[HSE06] tetragonal GaAl2P3 (#119): calculated bandgap energy = 2.29 eV
[HSEsol] YHfIr2 (P4/mmm): calculated bandgap energy = 0.00 eV
[DD-r²SCANH] WSnO4 (Pnna), +1.5% biaxial strain in the (001) plane: calculated bandgap energy = 2.87 eV [lab value: unstrained WSnO4 (α, orthorhombic, Pnna): band gap 1.7 eV]
[HSE06+D3(BJ)] monoclinic La2Y2TeSe3At4 (#8): calculated bandgap energy = 2.42 eV
[r2SCAN] tetragonal ordered Ga0.6Al0.4N (#119), pressure: 6 GPa: calculated bandgap energy = 3.14 eV [lab value: Ga0.6Al0.4N (alloy, wurtzite, P63mc): band gap 4.22 eV (film, 295 K, optical transmission)]
[BLYP] spinel CdIn2O4 (Fd-3m): calculated bandgap energy = 1.16 eV
[WC] tetragonal Ta3Mo2Co (#123): calculated bandgap energy = 0.00 eV
[LDA] orthorhombic ScAgGa (#63): calculated bandgap energy = 0.00 eV
[HSE12+SOC] cubic ZrNi4Zn (#216): calculated bandgap energy = 0.00 eV
[r2SCAN] triclinic Rb3LuBr5Cl (#1): calculated bandgap energy = 5.01 eV
[HSE06] orthorhombic Ta3Nb3Mo2WMn3 (#44): calculated bandgap energy = 0.00 eV
[HSE06] KNa2TlBrCl3 (Pm), +3% biaxial strain in the (001) plane: calculated bandgap energy = 4.60 eV
[rSCAN] monoclinic PbZn3S2Se2 (#6), with the lattice vectors of HgZn3S2Se2: calculated bandgap energy = 1.01 eV
[HSE06] TiTaNi2Al4 (Pmm2): calculated bandgap energy = 0.00 eV
[PBEsol] tetragonal LuIn (#123): calculated bandgap energy = 0.00 eV
[evGW0@PBEsol] trigonal Ca2MgTe3 (#164): calculated bandgap energy = 2.95 eV
[HSE06] alpha′-Ag3In (#221), [001]–[110] shear strain: +2.25%: calculated bandgap energy = 0.00 eV
[HSE06] CuPt-ordered GaAlAs2 (R3m), at 0.5 GPa: calculated bandgap energy = 1.79 eV
[HISS] rhombohedral Ga5PAs3Sb (#160), uniaxial [11-20] strain of +1.5%: calculated bandgap energy = 0.82 eV
[OFR2] CsRb3Tl2Ag2Te4 (Pm): calculated bandgap energy = 1.43 eV
[HSE06] tetragonal AgAuCaGeTe4 (#82): calculated bandgap energy = 0.87 eV
[HSE06] orthorhombic Ni3Cu2Ge (#65): calculated bandgap energy = 0.00 eV
[PBEsol+D3(BJ)] tetragonal In2GaBi3 (#119): calculated bandgap energy = 0.00 eV
[PBEsol+DMFT] HfRh (P21/m): calculated bandgap energy = 0.00 eV [lab value: HfRh (phase not stated): band gap 0 eV (a metal, no gap)]